## Ta4WN5 (P-6m2)
GGA-PBEsol results
DOS within ~0.2 eV of EF: 0.245 states/eV per atom

## ferrous chloride (FeCl2) (C2/m), under uniaxial strain of +1.5% in the [010] direction
GGA-PBEsol results
remark: not the ground state; doubtful
DOS within ~0.4 eV of EF: 0.968 states/eV per atom

## NbAsI (P-6m2)
GGA-PBE results
remark: doubtful
DOS within ~0.2 eV of EF: 0.468 states/eV per atom

## Pt (Fm-3m)
GGA-PBE results
second-order elastic constant C44: 62.65 GPa
experiment: C44 77 GPa (extrapolated to 0 K)

## lithium niobite (LiNbO2), +1% isotropic strain within the (0001) plane
r²SCAN results
average electron effective mass: 1.58 m₀

## Mo4SSe5Te2 (P3m1), P3m1 chemical order, 12% hetero-pairs
PBE+D3(BJ) results
cell length a: 3.315 angstrom
c lattice constant: 25.75 angstrom
ρ: 7.224 g/cm3
⟨dNN⟩: 2.542 angstrom

## Fe2Pt3 (R-3m), -1% biaxial strain in the (0001) plane
SevenNet-0 (machine-learned potential) results
total energy per atom referenced to zero strain: 6.464 meV/atom
⟨σ∥⟩ (tension positive): -7.778 GPa

## WMo3N4 (P-6m2), +1.5% isotropic strain within the (0001) plane
GGA-PBE results
cell volume per atom: 10.4 A^3/atom

## TiCrB3 (Cmcm), in the unit cell of TiMoB3
WC results
magnetization M: 0.23 μ_B/atom

## willemite-II silicon nitride, ε = +2% along [001], all other strain components zero
GGA-PBE results
static dielectric constant: 9.5
experiment: unstrained Si3N4 (phase not stated): static permittivity 7.5 (300 K)

## wurtzite gallium arsenide (P63mc)
GGA-PBE results
cell volume per atom: 24.0 A^3/atom
experiment: GaAs (F-43m): volume 22.59 Å³/atom (diffraction)

## TlGaPAs (Pmm2)
PET-OMat-S (machine-learned potential) results
cell volume per atom: 26.1 A^3/atom

## CdZn4Te5 (I-4m2), +0.5% isotropic strain within the (001) plane
GGA-PBE results
theoretical minimum direct band gap: 0.900 eV

## Pt2TaSi (Pmc21)
GGA-PBE results
cell length a: 4.502 angstrom
b: 5.055 angstrom
c lattice constant: 5.607 angstrom
ρ: 15.60 g/cm3
⟨dNN⟩: 2.531 angstrom
minimum first-shell coordination distance d_min of Pt: 2.458 angstrom

## BaAl2HfO6 (R3)
GGA-PBE results
harmonic average of the effective mass of holes over crystal directions: 1.308 m₀

## Sn4C3Ge (P3m1), +1.5% biaxial strain parallel to (11-20), zero out-of-plane strain
LDA results
DOS within ~0.2 eV of EF: 0.173 states/eV per atom
total energy per atom referenced to zero strain: 6.371 meV/atom
⟨σ∥⟩ (tension positive): 3.598 GPa

## Hf4SnGeSi2O16 (P-4m2)
GGA-PBEsol results
cell length a: 6.643 angstrom
c lattice constant: 6.240 angstrom
ρ: 7.340 g/cm3
⟨dNN⟩: 1.796 angstrom
minimum first-shell coordination distance d_min of O: 1.643 angstrom
largest O–ligand distance in the first coordination shell: 2.381 angstrom

## Cd4HgTe5 (P3m1)
PET-MAD-S 1.6 (machine-learned potential) results
formation energy per atom: -0.51 eV atom⁻¹

## HfSiC2 (P3m1)
PET-MAD-S 1.6 (machine-learned potential) results
bulk elastic modulus: 169 GPa

## Al8Te2Se3S3 (P3m1)
optB88-vdW results
remark: doubtful: it includes the strain energy of another functional's geometry
formation energy per atom: -0.85 eV atom⁻¹

## Ca2ZrSnO6 (P4/mmm)
WC results
cell volume per atom: 13.5 A^3/atom

## BaCdOSe (Cmcm)
GGA-PBE results
formation energy per atom: -1.54 eV atom⁻¹

## Ga7AlSb8 (P-4m2)
rSCAN results
average electron effective mass: 0.04 m₀

## Ca6RhCr3O12 (R-3)
r²SCAN results
largest atomic spin magnetic moment: 2.820 Bohr magnetons